Simulation summary

* rhombohedral Sb [R-3m], +1% biaxial strain in the (0001) plane: DFT (PBEsol) mean atomic volume 30.1 A^3/atom; vs expt.: unstrained Sb (R-3m): volume 30.20 Å³/atom (diffraction)
* HfO6TaTi [Imm2, orthorhombic]: r2SCAN meta-GGA mean atomic volume 10.2 A^3/atom
* Ag2NiSn [Pmm2, orthorhombic], (001)-plane biaxial strain: +3%: DFT (PBE) mean atomic volume 17.6 A^3/atom
* PbZnSe2 [R-3m], -1.2% biaxial strain in the (0001) plane: SevenNet-l3i5 (machine-learned potential) mean atomic volume 23.9 A^3/atom
* O6PbSnTi2 [Fm-3m, cubic]: SevenNet-0 (machine-learned potential) mean atomic volume 12.4 A^3/atom
* In3N6Sc2Y [C2/m, monoclinic], (010)-plane biaxial strain: +0.5%: DFT (PBEsol) mean atomic volume 12.4 A^3/atom
* Ba5O15Ti4V [Cmmm, orthorhombic]: PBE+U mean atomic volume 12.9 A^3/atom
* Ga2NP [P3m1]: r2SCAN meta-GGA mean atomic volume 15.6 A^3/atom
* Cs2ZrF4Br2 [P4/mmm], +1% uniaxial strain along [001]: PET-MAD-S 1.6 (machine-learned potential) mean atomic volume 25.4 A^3/atom
* Ga2GeSiO7 [Cm]: DFT (PBEsol) mean atomic volume 10.9 A^3/atom
* As2BeGe [R3m, rhombohedral]: MACE-MPA-0 (machine-learned potential) mean atomic volume 20.3 A^3/atom
* ordered Zn0.5Hg0.5Te [P-4m2, tetragonal], (001)-plane biaxial strain: +1.5%: Stillinger-Weber (force field) mean atomic volume 31.3 A^3/atom